compound & symmetry & system & theory & remark & result & lab value \\
\hline
wakefieldite (yttrium orthovanadate) & - & - & PET-OMAD-S+D3(BJ) (machine-learned potential) & - & average κL at 300 K 8.137 W/mK; phonon thermal conductivity κph in the plane normal to c at 300 K 6.727 W/mK; lattice thermal conductivity κL along c at 300 K 10.96 W/mK; Tr(κL)/3 at 300 K with zero isotopic mass variance 8.146 W/mK & thermal conductivity 9.5 W/(m K) (single crystal, along c, undoped, approximate literature average), thermal conductivity 8.9 W/(m K) (in the basal plane, 295 K, quasi-one-dimensional flash method) \\
Zn4MgS5 & R-3m & - & PBEsol & - & atomic volume 16 A^3/atom & - \\
Al2FeMn & P4/mmm & -1% biaxial strain in the (100) plane & r2SCAN & - & electronic DOS in a window of about ±0.2 eV centered on the Fermi energy 0.545 states/eV per atom; mean carrier speed at the Fermi energy 4.550 10⁵ m/s; spin polarisation in the vicinity of the Fermi level -33.45 %; highest spin moment of any atom 3.418 μ_B; strain-induced change in total energy -11.18 meV atom⁻¹; average in-plane stress (σxx + σyy)/2 (tensile > 0) 4.225 GPa & - \\
CdLi4N2 & R-3m & - & r2SCAN & - & heat of formation -0.4 eV/atom & - \\
Al5P2AsSb2 & R3m & -3% biaxial strain in the (0001) plane & HISS+SOC & - & computed lowest direct bandgap 1.437 eV; strain-induced change in total energy 23.40 meV atom⁻¹; average in-plane stress (σxx + σyy)/2 (tensile > 0) -5.415 GPa & - \\
AlNiCrTi & F-43m & - & PET-OMat-S (machine-learned potential) & - & bulk modulus 143 GPa & - \\
CuBiS2 & I-42d & - & HSE06 & - & computed lowest direct bandgap 1.508 eV & CuBiS2 (Pnma): band gap 1.65 eV \\
PdWTiHf & P4mm & on the lattice of HfTiNbPd & MS2 & - & electronic DOS in a window of about ±0.2 eV centered on the Fermi energy 0.709 states/eV per atom; mean carrier speed at the Fermi energy 3.975 10⁵ m/s & - \\
Mn2Fe2PdPt & P2/m & on the lattice of Mn2Fe2PdNi & PBEsol+DMFT & - & maximum long-time d-shell magnetic moment in the paramagnetic phase 3.423 μ_B; maximum instantaneous local moment of a d shell 3.618 μ_B & - \\
Ag5Sr & P6/mmm & +3% biaxial strain in the (11-20) plane & r2SCAN & - & computed bandgap energy 0.0 eV & - \\
Hg2CdMg3Te6 & C2/m & - & PBEsol & without LO-TO splitting & highest-frequency Γ mode without LO–TO splitting 230 1/cm & - \\
MnCu2GeSe3Te & Cm & - & r2SCAN & - & atomic volume 24 A^3/atom & - \\
GeClBr & Pnma & on the lattice of GeClI & HSE06 & - & computed lowest direct bandgap 3.477 eV & - \\
AlGaSrS4 & P4/nbm & - & PET-MAD-S 1.6 (machine-learned potential) & - & C44 21.83 GPa; Voigt-Reuss-Hill Poisson ratio ν_VRH 0.251; longitudinal wave velocity of the polycrystalline aggregate 4.720 km s⁻¹; transverse acoustic velocity vT in polycrystalline form 2.723 km s⁻¹; Debye characteristic temperature from elastic data 312.7 K & - \\
CuHg2ScSe4 & I-4 & on the lattice of CuHg2AlSe4 & r2SCAN & - & lowest zone-center optical phonon frequency (negative if imaginary) 16.71 1/cm & - \\
Ba2SH2 & P-3m1 & - & PBEsol & - & total (electronic + ionic) dielectric constant 11 & - \\
Sr5N2S2 & C2/m & - & HSE06 & - & bulk modulus 52 GPa & - \\
Ga2Au2Ba & I4/mmm & +1.5% uniaxial strain along [001] & mBEEF & - & atomic volume 23 A^3/atom & - \\
AlB2N3 & Imm2 & - & WC & - & computed bandgap energy 3.0 eV & - \\
silver phosphate & R3c & - & BLYP & - & computed bandgap energy 0.7 eV & - \\
SnPb5S4Se2 & P-3m1 & +1.2% biaxial strain in the (11-20) plane & SevenNet-l3i5 (machine-learned potential) & without LO-TO splitting & highest-frequency Γ mode without LO–TO splitting 232 1/cm & - \\
CdLiRbF6 & P312 & - & LDA & - & electronic DOS in a window of about ±0.2 eV centered on the Fermi energy 1.098 states/eV per atom & - \\
VAlSr2O6 & Fm-3m & - & MS2 & doubtful & hole effective mass (harmonic mean over directions) 1.079 m₀ & - \\
AlLuY2S6 & R3 & - & r2SCAN+D3(BJ) & - & total (electronic + ionic) dielectric constant 16 & - \\